compound & symmetry & case & experimental value & method & remark & result \\
\hline
zinc-blende CdTe & F-43m & - & a = 6.477 Å (cubic), density = 5.85 g/cm³ (300 K) & PBEsol & - & unit-cell edge length a 6.470 Å; theoretical density 5.887 g/cm³; mean NN distance 2.801 Å; distance from cadmium to the closest atom in its first coordination shell 2.801 Å; d$_{max}$ from Cd to its first coordination shell 2.801 Å \\
SnSiO$_4$ & I$\bar{4}$, tetragonal & - & - & PBEsol & - & V/N 18 Å^3/atom \\
Al & - & (110)-plane biaxial strain: -0.5% & unstrained Al (Fm-3m): band gap = 0 eV (a metal, no gap) & r²SCAN & - & theoretical band gap 0.0 eV \\
ZnSiN$_2$ & R$\bar{3}$m, rhombohedral & (0001)-plane biaxial strain: -0.8% & - & LDA & - & effective mass of electrons 0.44 m_0 \\
ZrMoN$_2$ & P$\bar{6}$m2, hexagonal & - & - & LDA & - & V/N 11 Å^3/atom \\
SrGaGeH & P3m1, trigonal & (0001)-plane biaxial strain: +1.5% & - & WC & doubtful: the gap is so narrow that the bands may be crossed or inverted & theoretical band gap 0.1 eV \\
ZrNi$_2$Si$_2$ & I4/mmm, tetragonal & - & - & LDA & - & enthalpy of formation -0.9 eV atom⁻¹ \\
InScAl$_2$N$_4$ & I$\bar{4}$, tetragonal & - & - & PBE & - & theoretical minimum direct band gap 2.849 eV \\
Nb$_2$CN & P3m1, trigonal & - & - & vdW-DF2 & - & mean density of states in a window of roughly ±0.2 eV centred on E$_F$ 0.796 states/eV per atom; Fermi velocity averaged over the Fermi surface 3.281 10⁵ m/s \\
HfNbC2 & P4/mmm & - & - & PW91 & - & mean density of states in a window of roughly ±0.2 eV centred on E$_F$ 0.298 states/eV per atom; Fermi velocity averaged over the Fermi surface 7.067 10⁵ m/s \\
MgCdSe2 & P3m1 & - & - & HSE06@PBE & - & theoretical band gap 2.2 eV \\
cubic CeO$_2$ & - & (001)-plane biaxial strain: +0.75% & unstrained CeO2 (fluorite, Fm-3m): density = 7.216 g/cm³ (299 K, X-ray density) & r²SCAN & - & theoretical density 7.045 g/cm³; mean NN distance 2.362 Å; distance from cerium to the closest atom in its first coordination shell 2.362 Å; d$_{max}$ from Ce to its first coordination shell 2.362 Å; ε$_{zz}$ (z normal to the (001) plane) -0.430 % \\
VMoN$_2$ & P$\bar{6}$m2, hexagonal & - & - & LDA & - & mean density of states in a window of roughly ±0.2 eV centred on E$_F$ 0.534 states/eV per atom \\
K3AuO & Pm-3m & -1% biaxial strain in the (001) plane & - & PBE0@PBE & - & theoretical band gap 2.6 eV \\
Ti$_2$NbCN$_2$ & I4mm, tetragonal & - & - & PBE & - & V/N 10 Å^3/atom \\
cubic antiperovskite Ca$_3$NSb & - & - & volume = 22.87 Å³/atom (diffraction) & PBE & - & V/N 23 Å^3/atom \\
A15 V3Pt & Pm-3n & - & volume = 13.95 Å³/atom (diffraction) & PBEsol & - & V/N 13 Å^3/atom \\
YAuGe & P6$_3$mc, hexagonal & - & volume = 20.52 Å³/atom (diffraction) & PBE & - & V/N 21 Å^3/atom \\
LiF & Fm-3m & at 20 GPa & LiF (Fm-3m) at ambient pressure: highest zone-centre phonon = 305.2 cm⁻¹ & PET-OMAD-S (machine-learned potential) & without LO-TO splitting & highest Γ-point phonon frequency 429 1/cm \\
HfWC & P3m1 & - & - & PBE & - & mean density of states in a window of roughly ±0.2 eV centred on E$_F$ 0.329 states/eV per atom; Fermi velocity averaged over the Fermi surface 2.262 10⁵ m/s \\
L10 AuCu & - & - & - & RPBE & - & mean density of states in a window of roughly ±0.2 eV centred on E$_F$ 0.265 states/eV per atom; Fermi velocity averaged over the Fermi surface 13.25 10⁵ m/s \\
berndtite (SnS$_2$) & P$\bar{3}$m1, trigonal & - & band gap = 2.22 eV (hexagonal, 300 K) & GW (G0W0@LDA) & - & theoretical band gap 2.0 eV \\
ScAu$_2$Mg & Fm$\bar{3}$m, cubic & - & - & PET-OMAD-S (machine-learned potential) & - & bulk modulus 101 GPa \\
SrRh$_2$P$_2$ & I4/mmm, tetragonal & - & - & r²SCAN & doubtful: it includes the strain energy of another functional's geometry & enthalpy of formation -1.0 eV atom⁻¹ \\
B1 AgCl & - & - & a = 5.55 Å, density = 5.5 g/cm³ (specific gravity) & r²SCAN & - & unit-cell edge length a 5.541 Å; theoretical density 5.596 g/cm³; mean NN distance 2.770 Å \\
NaCl-type SrS & - & - & formation enthalpy = -472.4 kJ/mol (298 K) & PBEsol & - & enthalpy of formation -2.2 eV atom⁻¹ \\
GeC & R-3m & - & - & RPBE & - & orientationally averaged effective hole mass (harmonic average) 0.283 m_0 \\
La$_2$O$_2$Se & P$\bar{3}$m1, trigonal & +0.75% [0001] uniaxial strain & - & PET-MAD-S 1.6 (machine-learned potential) & - & average lattice thermal conductivity at 300 K 8.134 W/m·K; lattice thermal conductivity perpendicular to the c axis at 300 K 8.547 W/m·K; lattice thermal conductivity κ$_L$ along c at 300 K 7.310 W/m·K; κ$_l$,avg (300 K, no isotope scattering) 8.300 W/m·K \\
NbRu2Al & Fm-3m & at 12 GPa & - & AM05 & - & mean density of states in a window of roughly ±0.2 eV centred on E$_F$ 0.093 states/eV per atom \\
ZrTaC$_2$ & P4/mmm, tetragonal & - & - & LDA & - & mean density of states in a window of roughly ±0.2 eV centred on E$_F$ 0.282 states/eV per atom; Fermi velocity averaged over the Fermi surface 7.491 10⁵ m/s \\
GaAlN$_2$ & P4/mmm, tetragonal & - & - & r²SCAN & - & minimum optical phonon frequency ω$_{min}$ at the Γ point (imaginary modes negative) 237.2 1/cm \\
SiGe & P$\bar{6}$m2, hexagonal & -3.6% (10$\bar{1}$0) biaxial strain, out-of-plane dimension fixed & - & GFN1-xTB (tight binding) & - & strain energy 37.80 meV/atom; mean biaxial stress (tension positive) -7.879 GPa \\